{"compound": "VTa3C4", "space_group": "R-3m, no. 166", "method": "DFT-r2SCAN", "V/N [Å³/atom]": 10.6}
{"compound": "RuAgLu2O6", "space_group": "Pnnm, no. 58", "method": "DFT-r2SCAN", "formation enthalpy [eV per atom]": -2.34}
{"compound": "Mo2UB6", "space_group": "Immm, no. 71", "method": "DFT-r2SCAN", "net magnetization [μ_B/atom]": 0.00}
{"compound": "Cu3Ni2Y", "space_group": "P6/mmm, no. 191", "method": "DFT-r2SCAN", "V/N [Å³/atom]": 13.9}
{"compound": "Tl3RbTe4", "space_group": "C2, no. 5", "method": "DFT-r2SCAN", "net magnetization [μ_B/atom]": 0.00}
{"compound": "ScLi2NaBr6", "space_group": "C2, no. 5", "method": "r2SCAN+rVV10", "crystal density [g cm⁻³]": 3.56, "decomposition energy (negative if stable) [meV atom⁻¹]": 4, "crystal binding energy relative to isolated atoms [eV per atom]": 3.58}
{"compound": "FeWB2", "space_group": "Pnma, no. 62", "system": "without spin polarization", "method": "DFT-r2SCAN", "crystal density [g cm⁻³]": 11.97, "crystal binding energy relative to isolated atoms [eV per atom]": 6.43, "total density of states (TDOS) at E_F [per eV per atom]": 0.61}
{"compound": "Cu7K3Rb2P4", "space_group": "P-3m1, no. 164", "method": "DFT-r2SCAN", "crystal density [g cm⁻³]": 3.64, "decomposition energy (negative if stable) [meV atom⁻¹]": 23, "crystal binding energy relative to isolated atoms [eV per atom]": 3.14}
{"compound": "CrAlO3", "space_group": "R3c, no. 161", "system": "transition: Curie", "method": "r2SCAN+U fit to orders, Monte Carlo", "T_C (energy-mapping method) [K]": 68}
{"compound": "CrAl3O6", "space_group": "Cmc21, no. 36", "method": "r2SCAN+U", "crystal density [g cm⁻³]": 4.08, "decomposition energy (negative if stable) [meV atom⁻¹]": 52}
{"compound": "V4B5C", "space_group": "Cmcm, no. 63", "method": "DFT-PBE", "net magnetization [μ_B/atom]": 0.00}
{"compound": "BaInHO2", "space_group": "P4/mmm", "method": "DFT-r2SCAN", "net magnetization [μ_B/atom]": 0.00}
{"compound": "Mn2O4H", "space_group": "Pmn21, no. 31", "method": "r2SCAN+rVV10", "crystal density [g cm⁻³]": 4.57, "decomposition energy (negative if stable) [meV atom⁻¹]": 32, "crystal binding energy relative to isolated atoms [eV per atom]": 4.81, "total density of states (TDOS) at E_F [per eV per atom]": 0.18}
{"compound": "Gd4P2Se3", "space_group": "Immm, no. 71", "method": "DFT-PBE", "net magnetization [μ_B/atom]": 0.00}
{"compound": "TlTcKH9", "space_group": "P3m1, no. 156", "method": "DFT-r2SCAN", "V/N [Å³/atom]": 12.2}
{"compound": "AlNaS2", "space_group": "I4/mcm, no. 140", "method": "r2SCAN+rVV10", "formation enthalpy [eV per atom]": -1.39}
{"compound": "Ni2LiNaF6", "space_group": "Pc, no. 7", "method": "DFT-r2SCAN", "crystal density [g cm⁻³]": 4.00, "decomposition energy (negative if stable) [meV atom⁻¹]": 27, "crystal binding energy relative to isolated atoms [eV per atom]": 4.30}
{"compound": "wurtzite MnO", "method": "DFT-r2SCAN", "formation enthalpy [eV per atom]": -1.90, "experiment": "MnO (Fm-3m): formation enthalpy -384.8 kJ/mol (298 K, Kubaschewski thermochemical tables)"}
{"compound": "CdNi2O3", "space_group": "P-3m1", "method": "r2SCAN+U", "maximum local moment m_max [μB]": 1.68, "magnetization [T]": 0.00, "ferromagnetic stabilization energy relative to the lowest competing magnetic order [meV per magnetic atom]": -83}
{"compound": "FeMnO2", "space_group": "C2/m, no. 12", "method": "r2SCAN+U", "crystal density [g cm⁻³]": 5.57, "decomposition energy (negative if stable) [meV atom⁻¹]": 22}
{"compound": "MgSiF6", "space_group": "R-3, no. 148", "method": "DFT-r2SCAN", "crystal density [g cm⁻³]": 3.09, "decomposition energy (negative if stable) [meV atom⁻¹]": -60, "crystal binding energy relative to isolated atoms [eV per atom]": 5.07}
{"compound": "BiLiCs2", "space_group": "Cmcm, no. 63", "method": "r2SCAN+rVV10", "crystal density [g cm⁻³]": 4.48, "decomposition energy (negative if stable) [meV atom⁻¹]": 3, "crystal binding energy relative to isolated atoms [eV per atom]": 2.00}
{"compound": "BiAgCs2Br6", "space_group": "Cmcm, no. 63", "method": "HSEsol", "formation enthalpy [eV per atom]": -1.22}
{"compound": "TiNiLi2O4", "space_group": "Imma, no. 74", "method": "DFT-PBE", "formation enthalpy [eV per atom]": -2.10}
{"compound": "CsPt2O3", "space_group": "P-3m1", "method": "r2SCAN, of the electrons alone", "index of refraction (n)": 2.362, "birefringence": 0.711}
{"compound": "Be5CP2", "space_group": "I-4m2, no. 119", "method": "r2SCAN+rVV10", "net magnetization [μ_B/atom]": 0.00}
{"compound": "NbRbO3", "space_group": "Imma, no. 74", "method": "r2SCAN+rVV10", "net magnetization [μ_B/atom]": 0.00}
{"compound": "BiOI", "space_group": "R-3m", "method": "r2SCAN+rVV10", "calculated E_gap [eV]": 1.95, "experiment": "BiOI (P4/nmm): band gap 1.7 eV (powder, diffuse-reflectance absorption edge)"}
{"compound": "Be2Pt3U", "space_group": "P6/mmm, no. 191", "method": "DFT-PBE", "crystal density [g cm⁻³]": 15.36, "decomposition energy (negative if stable) [meV atom⁻¹]": 32, "crystal binding energy relative to isolated atoms [eV per atom]": 5.73, "total density of states (TDOS) at E_F [per eV per atom]": 1.25}
{"compound": "MnCdI4", "space_group": "C2/m, no. 12", "method": "r2SCAN+rVV10", "V/N [Å³/atom]": 34.7}
{"compound": "beta-CrO2H", "space_group": "Pmn21, no. 31", "method": "r2SCAN+U", "maximum local moment m_max [μB]": 2.41, "magnetization [T]": 0.00, "ferromagnetic stabilization energy relative to the lowest competing magnetic order [meV per magnetic atom]": -2.8}
{"compound": "Tc2MnCaO6", "space_group": "R3, no. 146", "method": "r2SCAN linear response", "spin-wave stiffness D from linear response [meV Å²]": 429}